Calculated properties

Hf2ZrNbO8 (Pmm2), +1.2% biaxial strain in the (010) plane
functional: GGA-PBE
strain-induced change in total energy: 2.499 meV/atom
average of the two in-plane principal stresses (tension taken as positive): 2.911 GPa

ordered NiGe0.25Si0.75 (R3)
functional: GGA-PBE
frequency of the lowest Γ-point optical mode (negative values denote imaginary frequencies): 102.9 cm^-1

CdZnSe2 (P3m1)
functional: HSEsol
calculated direct band gap: 1.657 eV
experiment: CdZnSe2 (alloy, F-43m): band gap = 2.1 eV (experimental value quoted from Adachi's 2009 compilation)

AlBN2 (Pmm2), under 1.5 GPa
functional: LDA
me*: 0.47 mₑ

MnZnO2 (I41/amd)
functional: PW91
net magnetization: 1.24 μ_B/atom

rock-salt muriate of potash
functional: PBE0@PBE
calculated direct band gap: 7.098 eV
experiment: band gap = 8.4 eV (rocksalt)

Mn6ZnSnC2 (P4/mmm)
functional: MACE-MPA-0 (machine-learned potential)
average volume per atom: 12.0 Å^3/atom

ordered InP0.5As0.5 (P-4m2), under 2 GPa
functional: GFN1-xTB (tight binding)
frequency of the lowest Γ-point optical mode (negative values denote imaginary frequencies): 13.01 cm^-1

YZn3PAs2 (P-6m2)
functional: PET-OMAD-S (machine-learned potential)
formation energy: -0.33 eV/atom

MnFeCo6 (P4/mmm)
functional: PET-OMat-S (machine-learned potential)
average volume per atom: 11.0 Å^3/atom

In4Ga2N3As3 (Cm)
functional: GGA-PBE
formation energy: 0.02 eV/atom

Mg5Hg (P2/m)
functional: LAK
D(E) averaged from about 0.4 eV below to about 0.4 eV above EF: 0.310 states/eV per atom

Si3As4 (P31c)
functional: PET-OMat-S (machine-learned potential)
remark: without LO-TO splitting
maximum zone-center phonon frequency (no LO-TO splitting): 404 cm^-1

InGaAlP3 (Cm), ε_[010] = -1.5%, uniaxial
functional: GGA-PBE
me*: 0.12 mₑ

HfPtS2Se2 (P2/m)
functional: HSE
calculated direct band gap: 1.523 eV

ordered Ge0.25Si0.75O2 (C2), (001) plane strained biaxially by -0.75%
functional: GGA-PBE
maximum first-shell Ge–neighbour separation r_max: 1.755 Å
ε⊥ (normal to the (001) plane): -0.041 %

Y2NBr3 (Ibam), under 3 GPa
functional: WC
me*: 0.96 mₑ

MgGd2IrO6 (P21/c)
functional: PBE+U
formation energy: -2.91 eV/atom

wurtzite gallium(III) arsenide (P63mc), (0001) plane strained biaxially by -1.2%
functional: Tersoff (force field)
strain-induced change in total energy: 2.878 meV/atom
average of the two in-plane principal stresses (tension taken as positive): -1.722 GPa

alpha-germanium monotelluride (R3m)
functional: GGA-PBEsol
average volume per atom: 26.2 Å^3/atom
experiment: GeTe (Fm-3m): volume = 27.27 Å³/atom (diffraction)

Fe5Co4Pt2Ni3 (P4mm)
functional: GGA-PBE
net magnetization: 1.68 μ_B/atom

NbTi3O8 (P2/m), +1% biaxial strain in the (010) plane
functional: GGA-PBE
remark: doubtful
D(E) averaged from about 0.4 eV below to about 0.4 eV above EF: 0.334 states/eV per atom

C40 VSi2 (P6222), +3% biaxial strain in the (0001) plane, other dimensions held
functional: GGA-PBEsol
D(E) averaged from about 0.2 eV below to about 0.2 eV above EF: 0.570 states/eV per atom
strain-induced change in total energy: 28.91 meV/atom
average of the two in-plane principal stresses (tension taken as positive): 11.61 GPa

ordered Hf0.75Ti0.25O2 (P-43m)
functional: PBE0
calculated direct band gap: 5.941 eV

PdNiSi2 (P21/m), same cell size and shape as PdNiGe2
functional: GGA-PBE
D(E) averaged from about 0.2 eV below to about 0.2 eV above EF: 0.366 states/eV per atom

Li3NbTe3S (R3m)
functional: GGA-PBE
hole effective mass mh* harmonically averaged over directions: 1.039 mₑ

ZrSnS3Se (P3m1), (0001) plane strained biaxially by +0.75%
functional: HSE06@PBE
calculated E_gap: 1.35 eV

rock-salt barium monotelluride, ε_[001] = +2.4%, uniaxial
functional: GGA-PBE
average volume per atom: 45.3 Å^3/atom
experiment: unstrained BaTe (Fm-3m): volume = 42.62 Å³/atom (diffraction)

Ti2TaNi2Al11 (P4mm)
functional: GGA-PBE
average volume per atom: 15.1 Å^3/atom

gallium(III) phosphide (P63/mmc)
functional: r²SCAN
calculated direct band gap: 1.152 eV
experiment: GaP (zincblende, F-43m): smallest direct gap = 2.8 eV (Γ15v to Γ1c)

InSn3 (Fm-3m)
functional: PW91
remark: doubtful
⟨vF⟩: 10.71 10⁵ m/s

Sr2HfPbO6 (Fm-3m)
functional: r²SCAN+rVV10
average volume per atom: 14.4 Å^3/atom